When titanium tritelluride [P2₁/m] is calculated with r2SCAN+D4, the bulk modulus is 32 GPa.
When columbite-type zinc metavanadate is calculated with HSE06, the calculated minimum direct energy gap is 3.55 eV. Experimentally, ZnV2O6 (C2/m) has a smallest direct gap of 2.6 eV (powder, diffuse reflectance).
We ran HSE06+D3 on BaCdAsH [P4/nmm] and found that its ΔEf is -0.77 eV per atom.
We ran r²SCAN on the (150) NdCoSi₂ surface [Cmcm] (spin polarisation off) and found that its E_surf is 1.50 J/m^2.
We ran HSEsol on NaCu₁₁Nb₄Te₁₆ [I-42m] and found that its calculated energy band gap is 1.56 eV.
When the (10-11) Ca₂HgN surface [P6₃/mmc] is calculated with r²SCAN, the E_surf is 0.61 J/m^2.
We ran r²SCAN on LiCeCu₂P₂ [P-3m1] and found that its elongation of the equilibrium crystal habit is 1, its equilibrium morphology flatness is 1.35, its Wulff area ratio A_{hkl}/A_total for the dominant form is 52 %, its area-averaged γ of the equilibrium crystal shape (ECS) is 0.79 J/m^2, its energy of formation of a 5 nm nanocrystal is -0.792 eV per atom and its Wulff crystal sphericity is 0.86.
When LiPr₃Rh₃ [Cmcm] is calculated with r²SCAN (remark: 4f moments left out), the magnetization M is 0.00 μB/atom.
When chalcopyrite copper gallium sulfide is calculated with HSE06, the calculated minimum direct energy gap is 2.20 eV and the calculated energy gap including spin-orbit interaction is 2.20 eV. Measurements on CuGaS2 (I-42d) find a band gap of 2.43 eV and a band gap of 2.4 eV.
When AgIn₂AsS₂ [Cc] is calculated with r2SCAN+rVV10, the cell volume per atom is 25.6 Å3/atom.
When LiAg₂Al [Fm-3m] is calculated with r2SCAN+rVV10, the bulk modulus is 86 GPa.
We ran r²SCAN on the (100) surface of Sc4Ir3Zn [I4/mmm] and found that its vacuum work function is 3.94 eV.
When CsLu₂CuSe₄ [Cmcm] is calculated with r²SCAN, the magnetization M is 0.00 μB/atom.
We ran r2SCAN+U on HgNi₇Al₁₆O₃₂ [Cm] and found that its largest atomic magnetic moment is 1.68 μ_B and its net magnetization is 0.04 T.
We ran r²SCAN on Fe₂Ni₃ [P4/mmm] and found that its largest atomic magnetic moment is 3.16 μ_B, its net magnetization is 1.67 T, its absolute spin polarisation at the Fermi level is 47 % and its energetic preference for ferromagnetism over the lowest-lying alternative ordering is 24 meV per magnetic atom. Measurements on Fe0.4Ni0.6 (alloy, Fm-3m) find a saturation moment per atom of 1.45 μB.
We ran r²SCAN on the (101) chalcopyrite silver gallium selenide surface [I-42d] and found that its E_surf is 0.36 J/m^2.
We ran r2SCAN+U on La4NiMnTi2O12 [P-1] and found that its cell volume per atom is 12.5 Å3/atom.
We ran r2SCAN+rVV10 on the (123) TiTa₆W₅ surface [Immm] and found that its vacuum work function is 4.92 eV.
When aluminum at an interstitial site (Alᵢ) in SrGa₄O₇ [C2/c] is calculated with r²SCAN (remark: with one Ga atom pushed out of its site), the relaxation volume of one Al interstitial is 10.4 Å³.
When Ca₁₂Fe₈Zr₇TiSi₄O₄₈ [P-1] (gap: own, wavelength: 589, thickness: 500) is calculated with r2SCAN+U, the calculated blueshift of the optical absorption onset from the electronic band gap is 0.10 eV, the calculated EP at the smallest direct gap is 0.02 eV, the optical constant n at 589 nm is 2.09 and the birefringence value (Δn) at λ = 589 nm is 0.023.
We ran r²SCAN on Zr₂V₃Ni [P6₃/mmc] and found that its elastic shear modulus is 52 GPa and its Young's modulus is 139 GPa.
We ran r²SCAN on the (213) Sc₅TlGa₂ surface [I4/mcm] and found that its E_surf is 1.35 J/m^2.
When Ba₃Ge₂B₆O₁₆ [P-1] is calculated with r²SCAN, the elastic shear modulus is 43 GPa and the Young's modulus is 111 GPa.
We ran HSEsol on altaite (lead telluride) (spin polarisation off) and found that its cell volume per atom is 33.3 Å3/atom. As measured, PbTe (Fm-3m) has a volume of 33.73 Å³/atom (diffraction).